DFT results

At the PBEsol level, Bi1 Ga1 Se2 (R3̄m, #166) shows a mean atomic volume of 25.0 Å3/atom.
According to HSE06+D3, Al1 Sb1 Se1 (P2₁/m, #11) has a mean atomic volume of 30.0 Å3/atom.
At the PBEsol level, B1 Bi2 Ni6 (Fm3̄m, #225) shows a mean atomic volume of 12.8 Å3/atom.
At the PBEsol level, Ba3 Ge4 (Cmmm, #65) shows a mean atomic volume of 30.4 Å3/atom. Measurements on it find a volume of 31.12 Å³/atom (diffraction).
At the PBEsol level, Pb1 Sn2 Te4 Zn1 (P4mm, #99) (under 8 GPa pressure) shows a mean atomic volume of 26.2 Å3/atom.
According to PBEsol, BaNbSbO6 (P312) has a mean atomic volume of 15.6 Å3/atom.
At the SevenNet-l3i5 (machine-learned potential) level, Fe3Co4Ge2 (P-3m1) shows a mean atomic volume of 11.6 Å3/atom.
At the r2SCAN level, MgAu4In2 (I4/mmm) shows a mean atomic volume of 20.4 Å3/atom.
According to HSE06, YAuOS (Cmme) (-1% biaxial strain in the (001) plane) has a mean atomic volume of 17.5 Å3/atom.
According to rigid-ion Morse (force field), Al1 Cr2 O6 Sc1 (R3, #146) (ε_[0001] = +0.8%, uniaxial) has a mean atomic volume of 10.0 Å3/atom.
According to PBEsol, Mg2 S3 Sn1 (P3m1, #156) has a mean atomic volume of 25.4 Å3/atom.
According to PBEsol, Ge1 Pt3 (I4/mcm, #140) (under 6 GPa pressure) has a mean atomic volume of 14.6 Å3/atom.
At the HSE06 level, InGaB4As6 (Cm) shows a mean atomic volume of 16.9 Å3/atom.
At the SevenNet-0 (machine-learned potential) level, Au1 Cu4 Ni1 Sn2 (Amm2, #38) shows a mean atomic volume of 15.0 Å3/atom.
At the TPSS level, Cs2 F6 In1 Na1 (Fm3̄m, #225) shows a mean atomic volume of 18.3 Å3/atom. Experimentally, Cs2 F6 In1 Na1 (Fm-3m) has a volume of 17.65 Å³/atom (diffraction).
At the BEEF-vdW level, Cd1 Pb2 S4 Sn1 (P4mm, #99) ((001) biaxial strain, ε = +1.5%) shows a mean atomic volume of 26.6 Å3/atom.